Computed values

beta-TeO3, Ge_{O}, 1 in 24
functional: HSE
theoretical largest gap near EF: 1.490 eV
theoretical energy gap between occupied and unoccupied states: 1.490 eV
measured: undoped TeO3 (R-3c): optical gap = 3.1 eV (at an unstated temperature, by diffuse reflectance)